* CrAu4 in No. 12: DFT-r2SCAN net spin moment 0.00 μ_B/atom
* MoFe2Pt3 in No. 123, (001) in-plane biaxial strain of -2.4%, no out-of-plane cell relaxation: BLYP net spin moment 1.04 μ_B/atom
* Zn3FeS4 in No. 121: TM net spin moment 0.50 μ_B/atom
* Fe2Co3Ga in No. 164, under biaxial strain of +2% in the (0001) plane: DFT-PBEsol net spin moment 1.61 μ_B/atom
* RbTmO2 in No. 166: OFR2 net spin moment 0.50 μ_B/atom
* Co2PtCu in P4mm, on the lattice of Co2NiCu: DFT-r2SCAN net spin moment 0.97 μ_B/atom
* WCoFe6 in No. 69: DFT-HSE06 (remark: doubtful: it relaxed to a cell whose proportions differ from the given one's by over 8%) net spin moment 2.28 μ_B/atom
* Fe3GeO4 in No. 121, at a pressure of 3 GPa: DFT-PBEsol (remark: not the ground state) net spin moment 1.50 μ_B/atom
* PuOI in No. 129: r²SCAN+D3(BJ) net spin moment 1.67 μ_B/atom
* MnCo2Ni9 in No. 123: DFT-PBEsol net spin moment 1.03 μ_B/atom
* Tl4MnSnF12 in No. 166, at a pressure of 6 GPa: DFT-HSE06 net spin moment 0.17 μ_B/atom
* MnCoB2 in No. 26, at a pressure of 2 GPa: DFT (LDA) net spin moment 0.30 μ_B/atom [experiment: Co0.5Mn0.5B (alloy, Pnma) at ambient pressure: saturation moment per atom 0.4245 μB (VSM)]
* MnFeNi6 in No. 123: DFT-PBEsol net spin moment 1.22 μ_B/atom
* CsCl-type cobalt monosilicide, under biaxial strain of -1.5% in the (001) plane: r²SCAN-L net spin moment 0.34 μ_B/atom
* Cr3Sn in Pm-3n, on the lattice of Mo3Sn: DFT-PBEsol net spin moment 0.00 μ_B/atom
* WCo2Al in Fm-3m: TM net spin moment 0.72 μ_B/atom